First-principles data

Crystal	Symmetry	System	Method	Remark	Result	experiment
ordered Na$_{0.5}$Li$_{0.5}$V$_{2}$O$_{4}$	F-43m, No. 216	at the lattice parameters of NaLiTi$_{4}$O$_{8}$	AM05	-	DOS near E$_{F}$ (about ±0.4 eV) 0.759 states/eV per atom; spin polarization near E$_{F}$ 89.86 %; largest atomic spin magnetic moment 1.436 Bohr magnetons	-
HfNiSi	F-43m, No. 216	(001) plane strained biaxially by +3%, remaining dimensions unchanged	GGA-PBEsol	-	computed band gap E$_{g}$ 0.5 eV	-
Zr$_{2}$Fe	I4/mcm, No. 140	under uniaxial strain of +1.5% in the [100] direction	PET-OMat-S (machine-learned potential)	without LO-TO splitting	highest phonon wavenumber at q = 0 (without LO–TO splitting) 216 cm-1	-
ordered Mg$_{0.5}$Cd$_{0.5}$Al$_{2}$O$_{4}$	F-43m, No. 216	-	GGA-PBEsol	without LO-TO splitting	highest phonon wavenumber at q = 0 (without LO–TO splitting) 809 cm-1	-
ordered Hf$_{0.25}$Zr$_{0.75}$Se$_{2}$	P-43m, No. 215	at 1 GPa	GGA-PBEsol	-	volume per atom 23 Å³/atom	-
ordered In$_{0.5}$Ga$_{0.5}$Sb$_{0.25}$As$_{0.75}$	R3m, No. 160	-	GGA-PBEsol	-	volume per atom 27 Å³/atom	-
LiAuI$_{4}$	P2$_{1}$/c, No. 14	(001) plane strained biaxially by +1.5%, remaining dimensions unchanged	LAK	-	direction-averaged hole mass m$_{h}$ (harmonic mean) 1.155 m_e	-
zinc-blende InSb	F-43m	-1% biaxial strain in the (111) plane	PBE+D4	-	volume per atom 35 Å³/atom	unstrained InSb (F-43m): volume = 34.12 Å³/atom (diffraction)
CdGa$_{2}$Te$_{4}$	I-4, No. 82	at the lattice parameters of CdIn$_{2}$Te$_{4}$	GGA-PBE	-	avg. NN distance r$_{NN}$ 2.751 Å; ⟨d$_{NN}$⟩ (Ga site, 4-fold coordination) 2.722 Å	-
NbWSi$_{4}$	Amm2, No. 38	-	PET-OMat-S (machine-learned potential)	-	lowest zone-center optical phonon frequency (negative if imaginary) 93.35 cm-1	-
FeCoNi	P3m1, No. 156	-	MEAM (force field)	-	volume per atom 11 Å³/atom	-
MgAu$_{2}$SiS$_{4}$	-	two-dimensional (2D) nanosheet	r²SCAN	-	CBM depth below vacuum 3.3 eV	-